First-principles data

At the PBE+D3(BJ) level, KI (space group P63/mmc) shows a volume of 43.0 A^3/atom. In experiments on KI (Fm-3m), the volume is 43.78 Å³/atom (diffraction).
According to GGA-PBEsol, Pt3PdSi4 (space group Pm, No. 6) has a shortest bond length from Pd to its first coordination sphere of 2.426 angstrom and a longest Pd–neighbour distance in the first coordination sphere of 2.887 angstrom.